Simulation summary

Task: estimate the HSE06 result for Mg₂GeO₄ in Fd-3m, #227 (under uniaxial strain of +3% in the [001] direction) (remark: without LO-TO splitting).
Answer: top optical phonon 772 cm⁻¹
Experimentally, unstrained Mg2GeO4 (Fd-3m) has a highest zone-centre phonon of 777 cm⁻¹ (powder, Raman).

Q: What does r²SCAN give for CdIn₂SnN₄ in I-42m, #121 (constrained to the CdIn₂GeN₄ lattice)?
A: The mean distance to the nearest neighbour is 2.064 Å and the mean distance from the Sn site to its 4 nearest neighbours is 2.020 Å.